PET-OMAD-S (machine-learned potential) predicts that Hf6RhPb2 (space group P-62m) (uniaxial strain ∥ [0001]: +2%) has a volume of 21 A^3/atom. As measured, ZnS (F-43m) at ambient pressure has a highest zone-centre phonon of 278 cm⁻¹ (at 16 K, by Raman scattering). DFT-PBEsol gives ZnS (space group P3m1) (under 6 GPa) (remark: without LO-TO splitting) an ω_max(Γ) of 369 cm⁻¹. DFT-PBEsol gives Mo3IrN (space group Pm-3m) (on the lattice of Cr3IrN) a Poisson's ratio (Voigt–Reuss–Hill average) of 0.303, a polycrystalline longitudinal sound velocity of 8.916 km/s, a polycrystalline transverse sound velocity of 4.743 km/s and a Debye temperature from elastic wave velocities of 715.6 K. Experimentally, CdS (F-43m) has a highest zone-centre phonon of 246 cm⁻¹ (film, 4.1 nm, 100 K, in situ resonant Raman). DFT-PBEsol predicts that wurtzite CdS (space group P63mc) (started as wurtzite) (remark: without LO-TO splitting) has an ω_max(Γ) of 296 cm⁻¹. DFT (r2SCAN) gives CuC2N3 (space group Pnma) (under biaxial strain of +1% in the (001) plane) a volume of 14 A^3/atom. DFT-PBEsol predicts that CuSb (space group P2_1/m) (under 8 GPa) has a theoretical E_g of 0.0 eV. DFT (r2SCAN) predicts that Ta3B4 (space group Immm) (-1.2% biaxial strain in the (001) plane) has a DOS within ~0.2 eV of E_F of 0.242 states/eV per atom, a strain energy of 6.328 meV atom⁻¹ and a half-trace of the in-plane stress tensor (compression negative) of -8.112 GPa. PET-OMat-S (machine-learned potential) gives AlRu7 (space group Fm-3m) a formation energy from the elements of 0.0 eV per atom. hybrid DFT (HSE06) gives Au2Pb5 (space group R-3m) (under 1.5 GPa) a theoretical E_g of 0.0 eV. DFT (r2SCAN) predicts that Mg2Y6N (space group Fm-3m) (under biaxial strain of -2.4% in the (001) plane) has a volume of 26 A^3/atom. DFT-PBEsol predicts that Ti3Nb2V2N7 (space group R3m) (under 10 GPa) has a volume of 9 A^3/atom. DFT (r2SCAN) predicts that Sr2PdLiAs2 (space group Pmma) has a theoretical E_g of 0.0 eV. DFT (r2SCAN) gives SnSO3 (space group P2_1/m) a conduction-band effective mass of 0.73 m_0. Experimentally, unstrained BiSeI (Pnma) has a volume of 32.34 Å³/atom (293 K, diffraction). r2SCAN+D3(BJ) predicts that BiSeI (space group P2_1/m) (under biaxial strain of +1% in the (100) plane) has a volume of 36 A^3/atom. DFT (r2SCAN) gives Y4Hf3Ge3O18 (space group Cm) (remark: doubtful) a harmonic mean of the directional hole effective masses of 1.557 m_0. hybrid DFT (HSE06) predicts that CuVF6 (space group R-3) (remark: doubtful) has a harmonic mean of the directional hole effective masses of 1.762 m_0. r2SCAN+SOC predicts that Li2Al2SiS6 (space group Cc) (at the lattice parameters of Li2Ga2SiS6) has a theoretical E_g of 3.4 eV. DFT-PBEsol gives CaCo2Si2 (space group I4/mmm) a DOS within ~0.2 eV of E_F of 0.421 states/eV per atom, a modulus of rigidity (Hill average) of 86.65 GPa, an E_VRH of 210.9 GPa, an elastic tensor component C11 of 239.1 GPa, an elastic tensor component C12 of 85.93 GPa and an elastic tensor component C13 of 72.45 GPa. r2SCAN+rVV10 predicts that ZrMo2O8 (space group P-3m1) (uniaxial strain ∥ [11-20]: -1%) (remark: doubtful) has a harmonic mean of the directional hole effective masses of 2.881 m_0. DFT-PBEsol gives KMg4As3 (space group P4/mmm) a theoretical E_g of 0.9 eV. GFN1-xTB (tight binding) gives Ga4TiO8 (space group C2/m) (under 2 GPa) a volume of 11 A^3/atom. As measured, unstrained Ta2O5 (rhombic) has a density of 8.2 g/cm³. DFT-PBEsol gives Ta2O5 (space group Pmmn) (uniaxial strain ∥ [100]: -0.5%) a length of lattice vector a of 3.826 Å, a unit cell dimension b of 13.05 Å, a lattice constant c of 3.867 Å, a density of 7.600 g/cm^3, a mean distance to the closest neighbouring atom of 1.930 Å and a smallest first-neighbour distance of tantalum of 1.903 Å. As measured, unstrained C10H4N2S2 (P21/c) has a volume of 12.86 Å³/atom (293 K, diffraction). r2SCAN+D3(BJ) gives C10H4N2S2 (space group P21/c) (+1% biaxial strain in the (010) plane) a volume of 12 A^3/atom. SCAN+rVV10 gives Ag3PS4 (space group I-42m) (under biaxial strain of -2% in the (001) plane) a strain energy of 2.222 meV atom⁻¹ and a half-trace of the in-plane stress tensor (compression negative) of -0.816 GPa.